First-principles data

Li2MgC2O6 in R-3m by DFT-PBEsol => calculated smallest direct gap 3.170 eV
Bi5O12SbW in P1 by DFT (r2SCAN) (remark: without LO-TO splitting) => highest zone-center phonon 829 cm⁻¹
MnAgZnIn in P4mm, -1.5% uniaxial strain along [110] by DFT (LDA) => magnetic moment 0.84 μB per atom
lithium stannate (Li2SnO3) in Cmmm, +2.4% [100] uniaxial strain, lateral dimensions fixed by DFT (LDA) => lowest optical phonon at the zone centre (negative if imaginary) 206.6 cm⁻¹
Cd3Hg2SeTe4 in R3m by DFT (r2SCAN) (remark: without LO-TO splitting) => highest zone-center phonon 165 cm⁻¹
Ga4Si in I4/m by HISS (remark: without LO-TO splitting) => highest zone-center phonon 172 cm⁻¹
CsF6HgY in P312, +2% [0001] uniaxial strain by DFT (LDA) => volume 20.6 Å³ per atom
Cu3La2Ni in Pmm2 by DFT (r2SCAN) => density 7.217 g/cm³, mean distance to the nearest neighbour 2.645 Å, lattice constant a 3.887 Å, lattice constant b 4.267 Å, lattice constant c 7.313 Å, mean distance from the Cu site to its 3 nearest neighbours 2.455 Å
Pt4CuAgGa2 in Cmmm by DFT-PBEsol (remark: doubtful: the cell and its end members may not have kept one structure) => energy of mixing from Pt2CuGa and Pt2AgGa in the I4/mmm structure 10.47 meV/atom
Co2P2O7 in C2/m by DFT-PBEsol => volume 10.6 Å³ per atom; vs observed: volume 11.36 Å³/atom (298 K, diffraction)
AlCuW2 in Pmmm by DFT-PBEsol => lowest optical phonon at the zone centre (negative if imaginary) -36.86 cm⁻¹
Si7Sn3 in I-4m2, -1.5% [110] uniaxial strain by DFT (r2SCAN) => calculated band gap 0.00 eV
CoMo in P4/mmm, keeping the MoIr lattice by vdW-DF2 => density of states within about 0.2 eV of the Fermi level 1.003 states/eV per atom, mean Fermi velocity 3.840 10⁵ m/s, largest spin moment on one atom 0.000 μB
Br2Sr2Te in R-3m, +0.75% [0001] uniaxial strain by DFT (LDA) (remark: without LO-TO splitting) => highest zone-center phonon 163 cm⁻¹
HgZn2Te3 in P3m1 by DFT-PBEsol => formation energy -0.29 eV per atom
BGa3P4 in Amm2 by DFT (LDA) (remark: doubtful) => electron effective mass 0.36 electron masses
GaO6Y3 in Cmc2_1, pressure: 12 GPa by r2SCAN+D3(BJ)+SOC => volume 12.3 Å³ per atom
TaVN2 in P-6 by DFT-PBEsol (remark: doubtful) => resistivity from phonons at 300 K (in the basal plane) 35.05 μΩ cm, resistivity from phonons at 300 K (along c) 59.30 μΩ cm, electron-phonon coupling constant λ 0.236, electrons' mean free path at 300 K 10.58 nm
InV2 in I4/mmm, keeping the V2Al lattice by OFR2 => density of states within about 0.2 eV of the Fermi level 0.682 states/eV per atom, mean Fermi velocity 3.476 10⁵ m/s
alarsite (aluminium arsenate), +1.5% biaxial strain in (0001), no Poisson relaxation by hybrid DFT (HSE06) => calculated band gap 6.24 eV
Au3Cu in Pm-3m, +1% biaxial strain in the (110) plane by EAM (force field) => lowest optical phonon at the zone centre (negative if imaginary) 76.16 cm⁻¹
Ag2BaF8Ti in P2/m, biaxially strained by -0.75% in the (100) plane by DFT (r2SCAN) (remark: doubtful: two programs disagree under PBEsol) => shortest distance from Ba to its first shell of neighbours 2.614 Å, longest distance from Ba to its first shell of neighbours 2.722 Å
PbSSeSn in P2/m, biaxially strained by +0.8% in the (010) plane by DFT-PBEsol => lowest optical phonon at the zone centre (negative if imaginary) -64.73 cm⁻¹
Ba2S4SrZn in Cmmm by PET-OMat-S (machine-learned potential) (remark: without LO-TO splitting) => highest zone-center phonon 268 cm⁻¹